## Li2BiNbO6 [R-3, rhombohedral]
MACE-MPA-0 (machine-learned potential) results
remark: without LO-TO splitting
maximum zone-center phonon frequency (no LO-TO splitting): 711 cm⁻¹

## SbTaAs2F2 [P-6m2, hexagonal]
rev-vdW-DF2 results
density of states within about 0.2 eV of the Fermi energy: 0.281 states/eV per atom

## marcasite-type NiAs2, +1.6% (001) biaxial strain
PBEsol results
maximum first-shell bond length around nickel: 2.381 angstrom
strain perpendicular to the (001) plane: -1.710 %

## Sc2InN3 [P-3m1, trigonal]
LDA results
volume: 11 Å³/atom

## Sr2HfPbO6 [Fm-3m, cubic]
MACE-MPA-0+D3(BJ) (machine-learned potential) results
VRH shear modulus G: 77.17 GPa
Hill Young's modulus EH: 197.0 GPa
single-crystal elastic constant C11: 283.2 GPa
single-crystal elastic constant C12: 78.42 GPa
single-crystal elastic constant C44: 63.78 GPa
Voigt-Reuss-Hill Poisson ratio ν_VRH: 0.276

## Mg2ZrTiS6 [R3, rhombohedral], -3% axial strain along [11-20] at fixed cross-section
HSEsol results
computed band-gap energy: 1.8 eV

## LiCoPO4 [I-4, tetragonal]
PBE results
largest local magnetic moment (spin contribution): 2.707 μB
measured: LiCoPO4 (olivine, Pnma): ordered moment = 3.35 μB (for Co)

## Pd3Au3Al2 [R-3m, rhombohedral]
MACE-MPA-0 (machine-learned potential) results
E_form: -0.5 eV per atom

## Ba2AlNbO6 [Fm-3m, cubic]
PBEsol results
mass density: 6.525 g/cm³
mean nearest-neighbor separation: 2.136 angstrom
a: 7.934 angstrom
average distance from the Al site to its 6 nearest neighbors: 1.964 angstrom

## YNbO4 [P2/c, monoclinic], +2% (010) biaxial strain, out-of-plane dimension fixed
HSE06@PBE results
computed smallest direct gap: 5.734 eV
measured: unstrained YNbO4 (C2/c): optical gap = 4.3 eV (luminescence excitation spectrum)

## TiSiC2 [P3m1, trigonal], +0.8% (11-20) biaxial strain
LDA results
strain energy: 1.351 meV per atom
mean in-plane stress σ∥ (positive = tensile): 2.493 GPa

## C54-TiSi2, ε_[010] = +1.2%, uniaxial
PBE results
remark: doubtful: the average over energy may be far from the value at the Fermi level itself, and can even change the other way
density of states within about 0.2 eV of the Fermi energy: 0.377 states/eV per atom

## K2TiF6 [P-3m1]
HSEsol results
computed smallest direct gap: 7.117 eV

## D022 VAl3
PET-MAD-S 1.6 (machine-learned potential) results
E_form: -0.3 eV per atom
measured: formation enthalpy = -111 kJ/mol (at 298 K, by calorimetry)

## ScIn3O6 [P-3m1, trigonal], ε_[11-20] = +1.6%, uniaxial
PBE results
average transverse strain: -0.627 %

## ordered Ge0.5Si0.5O2 [C2, monoclinic], ε_[001] = -0.5%, uniaxial
HSE06@PBE results
computed smallest direct gap: 6.063 eV

## NbAs [I41md]
PBEsol results
lowest zone-center optical phonon frequency (negative if imaginary): 149.9 cm⁻¹

## CrFeBi2 [P-3m1, trigonal]
r2SCAN results
computed band-gap energy: 0.0 eV

## Sn3GeSi2N8 [Pm], -0.8% biaxial strain in the (010) plane
SevenNet-0 (machine-learned potential) results
strain energy: 1.688 meV per atom
mean in-plane stress σ∥ (positive = tensile): -2.389 GPa

## Ag2P [P6/mmm, hexagonal]
PW91 results
density of states within about 0.2 eV of the Fermi energy: 0.387 states/eV per atom
average electron speed at the Fermi level: 7.470 10⁵ m/s

## Chevrel-phase Mo6InSe8 [R-3], +1% biaxial strain in the (0001) plane
PBEsol results
density of states within about 0.4 eV of the Fermi energy: 0.556 states/eV per atom
strain energy: 1.048 meV per atom
mean in-plane stress σ∥ (positive = tensile): 0.882 GPa

## Ti4Ta3VC8 [C2/m, monoclinic], ε_[001] = +1.2%, uniaxial
r2SCAN results
a: 10.69 angstrom
length of lattice vector b: 6.166 angstrom
cell parameter along the c axis: 5.413 angstrom
mass density: 8.716 g/cm³
mean nearest-neighbor separation: 2.170 angstrom
minimum first-shell distance around Ta: 2.195 angstrom

## EuMg2Bi2 [P-3m1, trigonal], +1.6% (0001) biaxial strain
PBEsol results
density of states within about 0.2 eV of the Fermi energy: 0.964 states/eV per atom
spin polarization near the Fermi level: 97.89 %
largest local magnetic moment (spin contribution): 6.635 μB
strain energy: 3.432 meV per atom
mean in-plane stress σ∥ (positive = tensile): 1.196 GPa

## SrPbP [P-6m2, hexagonal], at 2 GPa
PET-OMat-S (machine-learned potential) results
volume: 28 Å³/atom